Compound	Symmetry	Case	measured	Method	Remark	Result
SrRhZn	P4/nmm, tetragonal	-	-	PET-OMAD-S (machine-learned potential)	-	elastic constant C44 22.76 GPa; νH 0.217; polycrystalline longitudinal sound velocity 3.392 km/s; speed of sound (shear waves, polycrystal) 2.040 km/s; θD from elastic constants 235.6 K
Ti₃B₂	P4/mbm, tetragonal	Zr at the Ti position (12-fold site), 1 out of 18	-	HSE06	-	electronic density of states near the Fermi level (within about 0.4 eV) 0.708 states/eV per atom
Ru3CoAl4	P4/mmm	Pt substituting for Co, 1 in 4	-	r²SCAN	-	electronic density of states near the Fermi level (within about 0.4 eV) 0.613 states/eV per atom
ordered BiSe₀.₅S₁.₅	Cm, monoclinic	-	-	LDA	doubtful: it includes the strain energy of another functional's geometry	mixing energy relative to BiSe₂ and BiS₂ in the C2/m structure 1.218 meV per atom
ordered Ga₀.₄Al₀.₆As₀.₂Sb₀.₈ (010) surface	Cm, monoclinic	8.6 Å thick film	-	rMS-RPBEl	-	conduction band minimum below the vacuum level 3.9 eV
ordered HgSn₀.₅Ge₀.₅As₂	I-4, tetragonal	-	-	BEEF-vdW	-	formation energy per atom 0.1 eV atom⁻¹
WC-type tantalum nitride	-	-	bulk modulus = 369 GPa (powder, synchrotron XRD in a diamond anvil cell to 41 GPa)	PBEsol	-	bulk modulus 364 GPa
ordered CdSn₀.₅Ge₀.₅As₂	I-4, tetragonal	neutral Cd-site vacancy (site 1 of 2), pure-element reservoirs, 32-atom supercell	-	LDA	doubtful	E_form 2.0 eV
SrCaO2	P4/mmm	(110) surface, 7.4 Å film	-	r²SCAN	-	ionization potential (IP) 3.8 eV
ordered AgInS₀.₅Se₁.₅	C2, monoclinic	-	-	PBEsol	-	formation energy per atom -0.4 eV atom⁻¹
Na₃AlAs₂	Ibam, orthorhombic	-	-	HSE06	-	calculated largest gap near EF 1.602 eV; calculated energy gap between occupied and unoccupied states 1.602 eV
Y3Ni2Si2	Immm	(010) surface, 8.1 Å film	-	optPBE-vdW	-	workfunction 3.5 eV
HfZrPtAu	P4mm	-	-	HSE06	-	calculated bandgap energy 0.0 eV
ordered InTe₀.₁₂₅S₀.₂₅Se₀.₆₂₅	P3m1, trigonal	neutral Se-site vacancy (site 5 of 5), 48-atom supercell	-	HISS+SOC	-	calculated largest gap near EF 0.683 eV; calculated energy gap between occupied and unoccupied states 0.683 eV
monoclinic zirconia	P2₁/c, monoclinic	Na at the Zr position, 1 out of 8	undoped ZrO2 (P21/c): band gap = 5.5 eV	HISS	doubtful	calculated largest gap near EF 3.240 eV
HgGa2S2Se2	C2	neutral Ga vacancy (site 2 of 2), 35-atom cell, from the pure elements	-	HSE06	doubtful: it includes the strain energy of another functional's geometry	E_form 4.0 eV
NiGeP₃ (010) surface	Cc, monoclinic	15.8 Å thick film	-	r²SCAN+rVV10	-	electronic density of states near the Fermi level (within about 0.2 eV) 0.277 states/eV per atom
YCuBC (100) surface	P4/nmm, tetragonal	7.1 Å thick film	-	OFR2	doubtful: it includes the strain energy of another functional's geometry	γ_surf 2.1 J m-2
LaY₄Au₅	-	(110)-oriented slab, approximately 10 Å thick	-	HSEsol	-	calculated bandgap energy 0.0 eV
LaYAgAl	P4mm, tetragonal	-	-	PBEsol	-	electronic density of states near the Fermi level (within about 0.4 eV) 0.735 states/eV per atom
CoNi₃GeSi₃	R3, rhombohedral	Sn at the Ge position, 1 out of 4	-	r²SCAN	-	unit-cell edge length a 6.358 Å; unit cell dimension c 7.890 Å; avg. dopant–NN distance (13 neighbors) 2.666 Å; ΔV_atom/V_atom 2.009 %
Pb5SnS5Se	P3m1	Te substituting for Se, 1 in 4	-	HSE06	-	calculated largest gap near EF 0.657 eV; calculated energy gap between occupied and unoccupied states 0.657 eV
WSTe	-	neutral S-on-W antisite (6-fold site) in a sheet, 36-atom supercell	-	HISS+SOC	-	calculated largest gap near EF 0.880 eV; calculated energy gap between occupied and unoccupied states 0.880 eV
pyrite-type lead dioxide (110) surface	-	5.7 Å thick film	-	HSE12s	-	conduction band minimum below the vacuum level 6.6 eV
Y3Sc2InN6	P2/m	C substituting for N (next to 2 Sc and 4 Y), 1 in 12	-	r²SCAN	doubtful: the k-mesh, or the interpolation on it, may be too coarse	avg. dopant–NN distance (6 neighbors) 2.399 Å
WMoS3Se	-	neutral Se vacancy in a sheet, 36-atom cell	-	mTASK	doubtful	conduction band minimum below the vacuum level 4.4 eV
Ir4ZnSn7	Immm	close pair	-	optB88-vdW	doubtful: it includes the strain energy of another functional's geometry	pair interaction energy (negative = attractive) 0.226 eV
Ni₄AgAl₅ (101) surface	P4/mmm, tetragonal	11.3 Å thick film	-	TM	-	electronic density of states near the Fermi level (within about 0.2 eV) 0.463 states/eV per atom
ordered Li₂S₀.₅Se₀.₅ (101) surface	P4/mmm, tetragonal	6.7 Å thick film	-	LDA	doubtful: it includes the strain energy of another functional's geometry	γ_surf 0.4 J m-2
LaIrO4	P21/c	-	-	r²SCAN+rVV10	-	volume per atom 13 Å³ per atom
CaGaI₃ (110) surface	C2/m, monoclinic	6.5 Å thick film	-	HSEsol	-	calculated Eg^dir 3.892 eV
ZnGa₆SnN₈	Pm, monoclinic	neutral Zn-on-Ga antisite (site 5 of 6), 32-atom supercell	-	HSE06	-	calculated largest gap near EF 2.161 eV; calculated energy gap between occupied and unoccupied states 0.000 eV